1. trigonal Sc₂TeO₆ [P321], wavelength: 248, thickness: 2000, diameter: 50, bias: 3, gap: HSE06, bands: semilocal: HSE06, with r2SCAN's spin-orbit correction calculated bandgap of the photodiode absorber 4.97 eV
2. tetragonal SrLa₂Te₄ [I4̄2d]: r2SCAN+rVV10 ΔHf -1.93 eV atom⁻¹
3. monoclinic Sc₂PtGe (100) [P2₁/m]: r²SCAN surface energy 1.15 J/m²
4. monoclinic AgCrF₄ [P2₁/c]: r²SCAN cell volume per atom 13.2 Å³ per atom
5. orthorhombic Ag₂SiO₃ [P2₁2₁2₁]: GGA-PBEsol shear modulus G 19 GPa, E 54 GPa
6. tetragonal TbScTe [P4/nmm]: r2SCAN+rVV10 shear modulus G 45 GPa, E 112 GPa
7. NdMn2Si2 [I4/mmm]: r²SCAN (remark: 4f moments left out) largest atomic magnetic moment 3.42 μ_B, saturation magnetisation μ_0M_s 0.00 T, absolute spin polarisation at the Fermi level 0.00 %, energetic preference for ferromagnetism over the lowest-lying alternative ordering -82 meV per magnetic atom [experiment: ordered moment 2.83 μB (for Nd, 1.6 K, neutron diffraction), saturation moment per atom 1.03 μB (ThCr2Si2 type, powder, 4.2 K, at 20 kOe, Faraday method)]
8. Li3MgZn [R3m], spin-orbit: if heavy: r²SCAN line resistivity at 8 nm linewidth and 300 K (square cross-section, r2SCAN with any spin-orbit coupling correction) 26.6 μΩ cm
9. CaWN3 [C2/m]: HSE phonon thermal conductivity in the direction of highest conductivity at 300 K from HSE06 Boltzmann transport calculations 7.04 W/(m·K)
10. SrGa2O4 [P63]: r²SCAN cell volume per atom 14.4 Å³ per atom [experiment: SrGa2O4 (P21/c): volume 14.42 Å³/atom (diffraction)]
11. monoclinic RbV₄O₁₀ [C2/m]: r²SCAN mass density 3.63 g cm⁻³, decomposition energy (negative if stable) 1 meV/atom, cohesive energy (E_coh) 5.74 eV atom⁻¹, density of states at the Fermi energy 0.15 per eV per atom
12. monoclinic NdBr₂Cl (001) [Pm]: r2SCAN+rVV10 surface energy 0.22 J/m²
13. GaGeO3 [P-31m]: HSE (remark: without LO-TO splitting) highest phonon wavenumber at q = 0 (without LO–TO splitting) 811 1/cm
14. orthorhombic LuWN₂ (110) [Pnma]: r2SCAN+rVV10 electron work function 3.63 eV
15. Mg2Si [Fm-3m]: Boltzmann equation in the hybrid HSE06 off-diagonal fraction κOD/κL at 300 K from phonon Boltzmann transport at the HSE06 level 1.22 %, max/min LTC anisotropy at 300 K (DFT-HSE06 + BTE) 1.00, lowest directional lattice thermal conductivity at 300 K from the Boltzmann transport equation with HSE06 11.63 W/(m·K), phonon ⟨Γ/ω⟩ at 300 K (HSE06, BTE) 1.54 %, mean phonon thermal conductivity at 300 K from Boltzmann transport with the HSE06 hybrid functional 11.63 W/(m·K), average lattice thermal conductivity at 300 K for a grain size of 20 nm (HSE06) 5.09 W/(m·K) [experiment: thermal conductivity 8.2 W/(m K) (300 K)]
16. tetragonal ZrW₇ (201) [P4/mmm]: r²SCAN surface energy 3.46 J/m²
17. AgAsS [Pnma]: r²SCAN mass density 5.08 g cm⁻³, decomposition energy (negative if stable) 17 meV/atom, cohesive energy (E_coh) 3.02 eV atom⁻¹
18. monoclinic Pb₂Ti₃O₈ [C2/m]: r2SCANh ΔHf -2.72 eV atom⁻¹
19. rhombohedral TiCo₄Ga₃ [R3̄m]: r²SCAN mass density 8.53 g cm⁻³, decomposition energy (negative if stable) 13 meV/atom, cohesive energy (E_coh) 4.33 eV atom⁻¹, density of states at the Fermi energy 0.30 per eV per atom
20. InRhO3 [Pnma]: DD-r2SCANH with spin-orbit coupling lowest direct band-to-band transition energy minus band gap in DD-r2SCANH 0.00 eV
21. tetragonal ZnSiBi₂ [I4̄2d]: r2SCAN+rVV10 bulk modulus B 48 GPa
22. monoclinic Mg₃Ga₂P₄ [C2/c]: the Bethe-Salpeter equation for an X-ray absorption spectrum (on r2SCAN's bands) (remark: at one of P's 2 sites) BSE absorption cross-section at the first P K-edge peak 0.24 Mb
23. G-phase Ti₆Ni₇Al₁₆: r²SCAN magnetic moment 0.00 μB/atom
24. skippenite (Bi₂TeSe₂): phonons at Γ and the response to a field (r2SCAN+rVV10) εs (AMSET input) 73.2, effective polar-optical-phonon (POP) energy 18 meV
25. tetragonal InSn₂I₅ [I4/mcm]: r2SCAN+rVV10 cell volume per atom 36.6 Å³ per atom
26. orthorhombic CoPSe [Pbca]: r2SCAN+rVV10 magnetic moment 0.00 μB/atom
27. orthorhombic Sr₂Au₃Sb [Fmmm]: r2SCAN, from the Fermi surface mean plasma frequency 3.19 eV
28. orthorhombic Gd₄Mo₄O₁₁ [Pbam]: r2SCAN+U mass density 7.65 g cm⁻³, decomposition energy (negative if stable) 112 meV/atom
29. rhombohedral Ce₇O₁₂ [R3̄]: time-dependent r2SCAN main EELS peak energy (TDDFT) 32.5 eV
30. α-GeS, temperature: 300, mass of: S, mass: 72.6: Boltzmann equation in r2SCAN+rVV10, with S's mass set to 72.6 share of κ_lat due to interband phonon tunnelling at 300 K (r2SCAN, Boltzmann equation, mass substitution on one element) 3.35 %, Γ_4ph/Γ_total of heat-carrying phonons at 300 K (r2SCAN, BTE, mass of one element changed) 8.8 %, mean free path above which phonons carry half of the heat at 300 K (Boltzmann transport equation, r²SCAN, altered mass for one element) 21.7 nm, BTE-calculated LTC along the a axis at 300 K using r2SCAN with one element assigned a different mass 1.63 W/(m·K), κL along b at 300 K (r2SCAN, phonon BTE, modified mass for one element) 10.61 W/(m·K), κL along c at 300 K (r2SCAN BTE, mass of one atomic species changed) 4.13 W/(m·K)
31. monoclinic ZrSnO₄ [P2/c], temperature: 300: r²SCAN maximum directional lattice thermal conductivity at 300 K from the Boltzmann transport equation with r2SCAN 14.05 W/(m·K), lattice contribution to the thermal conductivity at 300 K (directional average, single isotope per element, r2SCAN + BTE) 12.68 W/(m·K), r2SCAN BTE 4ph share of heat-carrying phonon scattering at T = 300 K 2.6 %, phonon MFP at 50% of cumulative κL at 300 K from the Boltzmann transport equation with r2SCAN 48.5 nm, aa component of the lattice thermal conductivity tensor at 300 K (BTE with r2SCAN force constants) 13.84 W/(m·K), b-axis κl at T = 300 K obtained by solving the BTE with the r²SCAN functional 10.37 W/(m·K)
32. orthorhombic Ag₂GeTe₂Se [Cmc2₁]: r2SCAN+rVV10 ΔHf -0.08 eV atom⁻¹